Computed values

When ZrSi [P2_1/c, no. 14] (no spin) is calculated with DFT (r2SCAN), the cell volume per atom is 18.5 Å³ per atom. As measured, ZrSi (Cmcm) has a volume of 17.49 Å³/atom (diffraction).
When GaFe14Si [P4/mmm, no. 123] is calculated with DFT (r2SCAN), the cell volume per atom is 12.0 Å³ per atom.
When GaIn4Mg3 [I4/mmm, no. 139] is calculated with DFT (r2SCAN), the cell volume per atom is 22.5 Å³ per atom.
We ran r²SCAN+rVV10 on PbAu2Ca6Cs2Sb3 [P4mm, no. 99] and found that its cell volume per atom is 33.4 Å³ per atom.
When AgNb3O8 [C2/c] is calculated with DFT (r2SCAN), the cell volume per atom is 12.6 Å³ per atom. Experimentally, AgNb3O8 (Ibam) has a volume of 11.16 Å³/atom (diffraction).
We ran DFT (r2SCAN) on BiLuLaLiO6 [P2_1, no. 4] and found that its cell volume per atom is 13.2 Å³ per atom.
We ran DFT (r2SCAN) on GeO2 [P2/m] and found that its cell volume per atom is 9.7 Å³ per atom. Measurements on GeO2 (P42/mnm) find a volume of 9.26 Å³/atom (diffraction).
When LiMoO3 [R3c] is calculated with DFT (r2SCAN), the cell volume per atom is 10.2 Å³ per atom.
We ran DFT (r2SCAN) on SnHgSr3S4F4 [C222_1, no. 20] and found that its cell volume per atom is 21.8 Å³ per atom.
We ran r²SCAN+rVV10 on Sc2MgTe4 [P-3m1, no. 164] and found that its cell volume per atom is 28.9 Å³ per atom.
We ran hybrid DFT (HSE06) on NaCaAlTeO6 [R3] and found that its cell volume per atom is 10.6 Å³ per atom.
When Y5Pd3 [P63/mcm] is calculated with DFT (r2SCAN), the cell volume per atom is 24.4 Å³ per atom.
We ran HSEsol on ZrTe3O8 [Ia-3, no. 206] and found that its cell volume per atom is 14.8 Å³ per atom. In experiments on it, the volume is 15.06 Å³/atom (293 K, diffraction).
When Zr2Cr2SiO12 [Pbcn, no. 60] is calculated with DFT (r2SCAN), the cell volume per atom is 16.4 Å³ per atom.
When LuB3C3 [P-62m, no. 189] is calculated with DFT (r2SCAN), the cell volume per atom is 10.9 Å³ per atom.
When Bi15ZrBa40O16 [I4/mmm, no. 139] is calculated with r²SCAN+rVV10, the cell volume per atom is 34.0 Å³ per atom.
When UB6O12 [R-3, no. 148] is calculated with DFT (r2SCAN), the cell volume per atom is 11.5 Å³ per atom.
When Ga2GeTe2 [P-3m1, no. 164] is calculated with r²SCAN+rVV10, the cell volume per atom is 28.8 Å³ per atom.
When Sn2Pd4Cs3 [Fmmm, no. 69] is calculated with r²SCAN+rVV10, the cell volume per atom is 40.4 Å³ per atom.
When Hf5YS8 [Cm, no. 8] is calculated with revTPSS, the cell volume per atom is 19.8 Å³ per atom.
When Ti2V4C5 [C2/m] is calculated with DFT (r2SCAN), the cell volume per atom is 10.1 Å³ per atom.
When HfEuS3 [Pnma, no. 62] is calculated with DFT (r2SCAN), the cell volume per atom is 22.6 Å³ per atom.
We ran DFT (r2SCAN) on Be2Zn23S24 [Cm, no. 8] and found that its cell volume per atom is 19.1 Å³ per atom.
When Pt2Ir6B8IBr2 [P-1, no. 2] is calculated with DFT (r2SCAN), the cell volume per atom is 19.4 Å³ per atom.